DFT results

[mBEEF] MoMg3O6 in R-3, neutral H_i, periodic cell with 40 atoms: net spin moment of the cell = 0.999 μB, largest spin moment on one atom = 0.789 μB
[DFT-PBEsol] Ga2Y4O in P2_1/m: formation energy = -1.24 eV/atom
[PBEsol+DMFT] TiTa5C5Si in Cm, O_C (site 4 of 5), O doping level: 20%: largest lasting moment of a d shell in the paramagnet = 0.010 μB, largest instantaneous moment of a d shell = 1.525 μB
[DFT-HSE06] Zn5Mg2O7 in C2/m, In_Zn (site 1 of 3), 1 in every 15 substituted: calculated widest gap near the Fermi level = 2.857 eV, calculated gap between filled and empty levels = 0.000 eV
[HSEsol] chalcopyrite GaAgTe2: calculated widest gap near the Fermi level = 1.124 eV, calculated gap between filled and empty levels = 1.124 eV; vs measured: band gap 1.32 eV
[DFT-PBEsol] GaAl3As4 in P-43m: shear modulus (Hill average) = 40.17 GPa, Young's modulus (Hill average) = 101.5 GPa, elastic constant C11 = 108.0 GPa, elastic constant C12 = 53.37 GPa, elastic constant C44 = 51.99 GPa, Poisson's ratio (Hill average) = 0.264
[DFT-r2SCAN] GaPdRhBa2 in P4/nmm, neutral Pd_Ga, vs. pure elements, 30 atoms/cell: formation energy = 1.62 eV
[DFT (LDA)] AlNiScN in P4/nmm, (101) surface plane, 9.4 Å thick: work function = 3.79 eV
[DFT-PBEsol] SnAgYTe3 in P2_1/m, (110) surface plane, 7.6 Å thick: calculated band gap = 0.95 eV
[DFT-HSE06] Sn2Mo in I4/mcm: density of states within about 0.4 eV of the Fermi level = 0.284 states/eV per atom
[DFT-PBEsol] Al2CuAg3, thin film exposing the (110) face, around 9 Å in thickness, indices relative to the ordered structure's axes (remark: doubtful): density of states within about 0.2 eV of the Fermi level = 0.314 states/eV per atom
[DFT-r2SCAN] Ag3Au13 in Amm2, Cu_Ag (next to 2 Ag and 10 Au), 1 in every 6 substituted: substitution energy = 0.26 eV
[DFT (LDA)] AgTeF6 in P-31c: density of states within about 0.4 eV of the Fermi level = 0.191 states/eV per atom
[r2SCAN+SOC] GaTa4Se4S4 in F-43m: density of states within about 0.4 eV of the Fermi level = 0.450 states/eV per atom
[r2SCAN+D3(BJ)-ATM+SOC] Al2Pd in Fm-3m, Li_Al, 1 in every 32 substituted (remark: doubtful): substitution energy = 0.88 eV
[rVV10] Sn2ZrSe6 in P-3m1, Cl_Se (site 3 of 3), 1 in every 24 substituted: substitution energy = -1.09 eV
[DFT-r2SCAN] alpha-MoNiO4 in C2/m, Nb_Mo (site 1 of 2), 1 in every 4 substituted: substitution energy = -0.87 eV
[DFT-r2SCAN] ScYSe2 in R3m, neutral V_Y, periodic cell with 28 atoms: mean outward shift of the defect site's first shell of neighbours = 0.004 Å, largest shift of a host atom = 0.132 Å
[DFT-PBEsol] Ni2Co2CeLa3N2 in Fmmm: net magnetic moment = 0.07 μB/atom
[MACE-MPA-0 (machine-learned potential)] Ni3MnSe6 in R-3: formation energy = -0.34 eV/atom
[HISS] TaInO4 in Cmmm, (100) surface plane, 6.8 Å thick (remark: doubtful: it includes the strain energy of another functional's geometry): surface energy = 1.92 J/m2
[DFT-r2SCAN] FeRbO6I in P312, (11-20) surface plane, 10.1 Å thick: electron affinity = 6.02 eV
[DFT-PBEsol] W3TiO8 in P2: formation energy = -2.22 eV/atom
[DFT-PBEsol] AlRuTi4N2 in P-6m2 (remark: without LO-TO splitting): highest zone-center phonon frequency = 598 cm-1
[DFT-HSE06] PbCs2Cl2Br2 in I4/mmm, (100) surface plane, 5.6 Å thick: ionization energy = 6.09 eV
[DFT-HSE06] AgCoRu6 in P4/mmm, neutral Ag_Co, vs. pure elements, 32 atoms/cell (remark: doubtful: it includes the strain energy of another functional's geometry): formation energy = 1.45 eV
[DFT-r2SCAN] NiHf8Ge3 in P422 (remark: doubtful): density of states within about 0.4 eV of the Fermi level = 0.741 states/eV per atom
[DFT-HSE06] alpha-Ga2O3, Nb_Ga, 1 in every 16 substituted (remark: doubtful: it includes the strain energy of another functional's geometry): substitution energy = 0.49 eV
[SCAN+rVV10] Ag2Au5Pd2 in C2/m, (100) surface plane, 8.5 Å thick (remark: doubtful: it includes the strain energy of another functional's geometry): surface energy = 1.62 J/m2
[r2SCAN+D4] GaAl2B2As5 in R3m, (11-20) surface, 7.5 Å film: ionization energy = 5.36 eV
[AM05] IrRu2Hf3 in P4/mmm: density of states within about 0.4 eV of the Fermi level = 0.572 states/eV per atom
[DFT-PBEsol] Pt5PdYb2 in I4/mmm: bulk modulus = 184 GPa